## SnGe2N4 (Imma, orthorhombic)
DFT-PBE results
volume: 11.4 Å³ per atom

## WGeO4 (P4/mmm, tetragonal)
MACE-MPA-0 (machine-learned potential) results
lowest optical phonon at the zone centre (negative if imaginary): -289.2 cm⁻¹

## MnP-type NiSi, +3% equibiaxial strain in (001)
GFN1-xTB (tight binding) results
remark: doubtful: it relaxed to a cell whose proportions differ from the given one's by over 8%
lowest optical phonon at the zone centre (negative if imaginary): 48.23 cm⁻¹

## GeSe, freestanding sheet, uniaxial strain of +0.8% parallel to the shortest primitive vector
DFT-PBEsol results
electron affinity: 3.48 eV

## Pb2ZrHfO6 (P4mm, tetragonal)
DFT-PBEsol results
mean electron mass: 0.32 electron masses

## Ga2Al3Sb4As (R3m, rhombohedral)
DFT-PBE results
calculated band gap: 0.00 eV

## InP (P6_3mc, hexagonal), keeping the InAs lattice
DFT-PBEsol results
remark: doubtful: the gap is so narrow that the bands may be crossed or inverted
calculated band gap: 0.06 eV
lab value: InP (P63mc): band gap 1.42 eV (nanostructure, 300 K, photoluminescence)

## polar orthorhombic ZrO2, -2.4% strain applied along the [100] axis
rigid-ion Morse (force field) results
energy relative to the unstrained cell: 8.812 meV/atom
uniaxial stress, positive in tension: -10.40 GPa

## PdPtGe (Pm, monoclinic), +0.8% equibiaxial strain in (010)
DFT-PBE results
calculated band gap: 0.00 eV

## HfN (P63/mmc)
LDA (VWN) results
density of states within about 0.2 eV of the Fermi level: 0.262 states/eV per atom

## FeVO3 (R3c, rhombohedral), -3% equibiaxial strain in (0001)
DFT-PBEsol results
remark: doubtful
volume: 9.3 Å³ per atom

## Co2CrSi (Fm-3m)
DFT-PBE results
volume: 11.2 Å³ per atom